First-principles data

According to PET-MAD-S 1.6 (machine-learned potential), AlBN2 in R3m has a lattice thermal conductivity (κxx + κyy + κzz)/3 at 300 K of 33.51 W/(m·K), a phonon thermal conductivity κph in the plane normal to c at 300 K of 27.71 W/(m·K), a c-axis lattice thermal conductivity at 300 K of 45.11 W/(m·K) and an isotopically pure lattice thermal conductivity κ_pure at 300 K, averaged over x, y and z of 33.89 W/(m·K). According to PET-OMAD-S (machine-learned potential), cubic strontium fluoride in Fm-3m, cubic has a lattice thermal conductivity (κxx + κyy + κzz)/3 at 300 K of 7.442 W/(m·K) and an isotopically pure lattice thermal conductivity κ_pure at 300 K, averaged over x, y and z of 7.452 W/(m·K). Experiment gives it a thermal conductivity of 8.07 W/(m K) (single crystal, 300 K). At the PET-OMat-S (machine-learned potential) level, AlB5N6 in P3m1, trigonal shows a lattice thermal conductivity (κxx + κyy + κzz)/3 at 300 K of 183.2 W/(m·K), a phonon thermal conductivity κph in the plane normal to c at 300 K of 233.4 W/(m·K), a c-axis lattice thermal conductivity at 300 K of 82.70 W/(m·K) and an isotopically pure lattice thermal conductivity κ_pure at 300 K, averaged over x, y and z of 225.8 W/(m·K). According to PET-MAD-S 1.6 (machine-learned potential), Mg2ZnO3 in I4/mmm (at 4 GPa) has a lattice thermal conductivity (κxx + κyy + κzz)/3 at 300 K of 22.52 W/(m·K), a phonon thermal conductivity κph in the plane normal to c at 300 K of 24.78 W/(m·K) and an isotopically pure lattice thermal conductivity κ_pure at 300 K, averaged over x, y and z of 23.55 W/(m·K). According to DFT (r2SCAN), ScGaAl2N4 in Cmmm, orthorhombic (biaxially strained by -1% in the (100) plane) has a lattice thermal conductivity (κxx + κyy + κzz)/3 at 300 K of 17.05 W/(m·K) and an isotopically pure lattice thermal conductivity κ_pure at 300 K, averaged over x, y and z of 17.15 W/(m·K). According to PET-OMAD-S (machine-learned potential), Ga3Al2N5 in I-4m2, tetragonal (pressurized to 6 GPa) has a lattice thermal conductivity (κxx + κyy + κzz)/3 at 300 K of 103.8 W/(m·K), a phonon thermal conductivity κph in the plane normal to c at 300 K of 124.0 W/(m·K) and an isotopically pure lattice thermal conductivity κ_pure at 300 K, averaged over x, y and z of 112.4 W/(m·K). When Al0.4Ga0.6N (alloy, P63mc) is measured, the thermal conductivity is 25 W/(m K) (300 K, 0.7 um thick HVPE film on sapphire, 3-omega). At the PET-MAD-S 1.6 (machine-learned potential) level, BaLu2O4 in Cmcm, orthorhombic shows a lattice thermal conductivity (κxx + κyy + κzz)/3 at 300 K of 7.151 W/(m·K) and an isotopically pure lattice thermal conductivity κ_pure at 300 K, averaged over x, y and z of 7.170 W/(m·K). At the PET-OMat-S (machine-learned potential) level, orthorhombic iron disulfide (biaxially strained by +1.5% in the (001) plane) shows a lattice thermal conductivity (κxx + κyy + κzz)/3 at 300 K of 46.93 W/(m·K) and an isotopically pure lattice thermal conductivity κ_pure at 300 K, averaged over x, y and z of 50.45 W/(m·K). Experimentally, unstrained FeS2 (Pa-3) has a thermal conductivity of 47.8 W/(m K) (single crystal, 295 K).